BC8 elemental silicon, (001) in-plane biaxial strain of -1% / r²SCAN (remark: without LO-TO splitting) / top zone-centre optical mode 475 1/cm; vs experiment: unstrained Si (Fd-3m): highest zone-centre phonon = 521 cm⁻¹ (at room temperature, by Raman spectroscopy)
Ca3PI3 (Pmm2) / r²SCAN (remark: without LO-TO splitting) / top zone-centre optical mode 291 1/cm
trigonal Ca₂BaTe₃ (No. 164) / PET-OMAD-S (machine-learned potential) (remark: without LO-TO splitting) / top zone-centre optical mode 202 1/cm
triclinic Li₂SnGeAs₂ (No. 1) / MACE-MPA-0 (machine-learned potential) (remark: without LO-TO splitting) / top zone-centre optical mode 326 1/cm
cubic NS₂ (No. 204) / r2SCAN+D3(BJ) (remark: without LO-TO splitting) / top zone-centre optical mode 1273 1/cm
3R-YCuO₂ / PBEsol (remark: without LO-TO splitting) / top zone-centre optical mode 674 1/cm
orthorhombic Tl₂Na₂TiTe₄ (No. 21), lattice fixed to that of Cs₂Na₂TiTe₄ / PBEsol (remark: without LO-TO splitting) / top zone-centre optical mode 285 1/cm
cubic Na₃TeF (No. 221), +1.2% [111] uniaxial strain / PBEsol (remark: without LO-TO splitting) / top zone-centre optical mode 234 1/cm
hexagonal CaScB₄ (No. 191) / HSEsol+SOC (remark: without LO-TO splitting) / top zone-centre optical mode 728 1/cm
trigonal SrCaAu₂Ga₂ (No. 164), +0.75% [11̄00] uniaxial strain / PBEsol (remark: without LO-TO splitting) / top zone-centre optical mode 209 1/cm
rhombohedral barium fluorotitanate (No. 166), -1.2% [112̄0] uniaxial strain / PBEsol (remark: without LO-TO splitting) / top zone-centre optical mode 608 1/cm
epsilon-tricobalt nitride, (112̄0) in-plane biaxial strain of -0.75% / PBEsol (remark: without LO-TO splitting) / top zone-centre optical mode 604 1/cm
18R-zinc(II) sulfide (No. 160) / PBEsol (remark: without LO-TO splitting) / top zone-centre optical mode 338 1/cm; vs experiment: ZnS (F-43m): highest zone-centre phonon = 278 cm⁻¹ (at 16 K, by Raman scattering)
Ba2AlBiO6 (Fm-3m) / HSE06 (remark: without LO-TO splitting) / top zone-centre optical mode 711 1/cm
hexagonal Zr₂Sn (No. 194) / HSE06 (remark: without LO-TO splitting) / top zone-centre optical mode 227 1/cm
ZrNi2Si2 (I4/mmm) / GAM (remark: without LO-TO splitting) / top zone-centre optical mode 572 1/cm